First-principles data

| crystal | symmetry | case | experimental value | theory | remark | volume [Å³/atom] |
|---|---|---|---|---|---|---|
| MoCrPt₆ | P4/mmm, tetragonal | - | - | PBEsol | - | 14.8 |
| Hf₃Sn | Pm3̄m, cubic | - | - | r2SCAN | - | 21.5 |
| C₂N₂Te₃ | Pnma, orthorhombic | P = 1 GPa | - | r2SCAN+rVV10 | - | 23.7 |
| C₁₄H₁₈Au₂Cl₄N₂ | C2/m, monoclinic | (001) in-plane biaxial strain of +1.5% | unstrained C14H18Au2Cl4N2 (C2/m): volume = 11.88 Å³/atom (298 K, diffraction) | r2SCAN+D3(BJ) | - | 11.3 |
| MgIr2Sn2 | Pmmn | - | - | r2SCAN | - | 18.8 |
| C₂H₅NO₂ | P1, triclinic | P = 4 GPa | C2H5NO2 (P1) at ambient pressure: volume = 7.68 Å³/atom (100 K, diffraction) | rVV10 | - | 6.8 |
| TiIr₂Ga | Fm3̄m, cubic | - | - | GAM | - | 14.6 |
| cobalt | Pm3̄n, cubic | - | Co (Fm-3m): volume = 11.13 Å³/atom (291 K, diffraction) | HSE06 | - | 11.8 |
| Cu₃As₂O₈ | P1̄, triclinic | - | Cu3As2O8 (P21/c): volume = 11.89 Å³/atom (diffraction) | PET-OMat-S (machine-learned potential) | not the ground state | 12.9 |
| In₅PSb₄ | Cmmm, orthorhombic | P = 3 GPa | - | CHGNet 0.3.0 (machine-learned potential) | doubtful: it relaxed to a cell whose proportions differ from the given one's by over 8% | 25.3 |
| Fe₅Si | P3̄m1, trigonal | (0001) in-plane biaxial strain of -0.5% | - | PBEsol | - | 10.6 |
| MgAsF₅ | Immm, orthorhombic | - | - | AM05 | - | 13.2 |
| Al3BP4 | Amm2 | - | - | HSE06 | - | 18.1 |
| Ag₂InGaO₄ | P3̄m1, trigonal | - | - | LDA | - | 12.9 |
| TiSHCl | R3m, rhombohedral | (0001) in-plane biaxial strain of -1.6% | - | CHGNet 0.3.0+D3(BJ) (machine-learned potential) | - | 14.4 |
| nickel monosilicide | Pmmn, orthorhombic | - | NiSi (Pnma): volume = 12.10 Å³/atom (diffraction) | LDA | - | 11.0 |